First-principles data

| Formula | Space group | Case | Theory | Calculated electronic band gap [eV] | experimental value |
|---|---|---|---|---|---|
| BaPbHgO2Cl2 | Cm | on the lattice of BaPbHgO2Br2 | LDA | 2.69 | - |
| Mn2Co5Si | Pbam | - | PBEsol+DMFT | 0.00 | - |
| spinel Ni2GeO4 | - | 7.5 GPa | WC | 0.64 | - |
| Sc6WO12 | R-3 | - | WC | 3.17 | - |
| HfZr4Ag | P4/mmm | - | PBEsol | 0.00 | - |
| SbI3 | P-31m | on the lattice of RuI3 | HSE06 | 1.45 | unstrained SbI3 (R-3): band gap 2.3 eV |
| MgCd3ZnS3Se2 | P1 | 47% unlike-species pairs, P1 ordering | r2SCAN+SOC | 1.64 | - |
| MoCr3Al2C2 | P3m1 | - | HSEsol | 0.00 | - |
| C40H60N2O6 | P-1 | at 4 GPa | N12-SX | 1.60 | C40H60N2O6 (P-1): optical gap 1.91 eV (film, optical absorption) |
| C31H19N3 | Cc | 1.5 GPa | HSE06+D3(BJ) | 2.98 | - |
| Hg5CrNi2O8 | P4/mmm | - | MS-B86bl | 0.00 | - |
| MnTe2 | R-3m | - | r2SCAN | 0.00 | - |